## AmCClN2 (P2_1/m, no. 11)
DFT-r2SCAN results
volume per atom: 15.1 Å3/atom

## Br2LuSe2 (P-1, no. 2)
r²SCAN+rVV10 results
hole DOS mass m_dh: 7.0 m₀
300 K effective density of valence-band states N_V: 4.7e+20 cm⁻³
VB1–VB2 splitting: 0.41 eV

## C8H20BNaO4 (P2_12_12, no. 18)
r²SCAN+rVV10 results
n(O 2p) per atom summed over filled states: 4.8
centre of gravity of the occupied O 2p states with respect to the top of the valence band: -2.88 eV

## Ir2PtTi (P4/mmm, no. 123)
DFT-r2SCAN results
⟨q_Bader⟩(Ti): 1.66 e
⟨q_Bader⟩(Ir): -0.51 e
⟨q_Bader⟩(Pt): -0.64 e

## Fe3In16Sc4 (P4/mmm, no. 123)
DFT-r2SCAN results
net spin moment: 0.00 μB/atom

## AlLaPd2 (P6_3/mmc, no. 194)
DFT-r2SCAN results
bare conduction-electron plasma energy E_p: 4.81 eV
minimum unscreened ħω_p over polarizations: 3.71 eV
lowest-energy plasmon: 12.02 eV
plasmonic FOM (−Re ε/Im ε) at 633 nm: 0.29
solar energy absorption of an opaque layer: 39 %
VLT (10 nm film): 44 %

## K3NaMg2Cl8 (P-3m1)
r²SCAN+rVV10 results
conduction-band effective mass parallel to the ab plane: 0.46 m₀
c-axis electron effective mass: 0.43 m₀

## Cl6KRb3V (R-3c, no. 167)
DFT-HSE06 results
computed bandgap: 4.24 eV

## C7H4AgBrO3 (P2_1/c, no. 14)
r²SCAN+rVV10 results
second-order elastic constant C46: -1.4 GPa

## nickel selenite (Pnma, no. 62)
r²SCAN+U results
net spin moment: 0.00 μB/atom

## BrFITl3 (P2_1/m, no. 11)
r²SCAN+rVV10 results
shortest Tl–F distance: 2.48 Å
shortest Tl–Br distance: 3.10 Å
shortest Tl–I distance: 3.47 Å

## KNp(AsO4)2 (C2/m)
r²SCAN+U results
average Bader volume of K: 21.3 Å3
average Bader volume of Np: 15.2 Å3
average Bader volume of As: 8.4 Å3
average Bader volume of O: 18.0 Å3

## Ag5AuSn2 (Pbam, no. 55)
DFT-r2SCAN results
density of states at the Fermi level with spin-orbit coupling: 0.33 per eV per atom

## AsBa2BiCa2O (I4mm, no. 107)
r²SCAN shifted to the HSE06 gap + SOC results
n_∞: 2.99
ε_∞: 8.95
index of refraction at 589 nm: 3.29
static electronic birefringence: 0.374
birefringence Δn at 589 nm: 0.049
direct optical absorption onset E_onset at 1 μm⁻¹: 0.49 eV

## CCo2GdSi (Cmcm, no. 63)
DFT-r2SCAN results
volume per atom: 13.1 Å3/atom

## As2CsH2O8Sc (P-1, no. 2)
DFT-r2SCAN results
computed smallest direct gap: 4.91 eV

## Rh3ScSi7 (R-3c, no. 167)
DFT-r2SCAN results
V_zz at the Sc nucleus: 1.18 ×10²¹ V/m²
EFG asymmetry (Sc): 0.00
magnitude of e²qQ/h at the Sc site: 6.30 MHz
highest pure quadrupole resonance frequency of scandium: 1.35 MHz
V_zz at the Rh nucleus: -5.39 ×10²¹ V/m²
EFG asymmetry (Rh): 0.34

## KMnNaO10Si4 (P-1, no. 2)
r²SCAN+U results
T_CW: -4.4 K

## hafnium tetrachloride (C2/c, no. 15)
r²SCAN+rVV10 results
volume per atom: 26.8 Å3/atom
lab value: HfCl4 (P2/c): volume 27.35 Å³/atom (diffraction)

## BaAgCu2F8 (I-4)
r²SCAN+U results
computed energy gap E_g in the insulating spin channel: 2.74 eV

## Ga2S2Se2Zn (P1, no. 1)
DFT-r2SCAN results
effective mass of holes in a direction inclined at 19° to [01−1]: 0.31 m₀
hole effective mass along the a axis: 1.2 m₀
effective hole mass at 18 degrees from the direction perpendicular to the a–c plane: 7.0 m₀

## Ac2SnAt2 (R-3m)
r²SCAN+rVV10 results
formation enthalpy: -1.27 eV/atom

## vacancy-ordered double perovskite cesium hexabromostannate
r²SCAN+rVV10 results
formation enthalpy: -1.46 eV/atom

## Au2BaGa3 (C2/m, no. 12)
DFT-r2SCAN results
R(450 nm): 57 %
R(550 nm): 60 %
R(633 nm): 64 %
R(650 nm): 64 %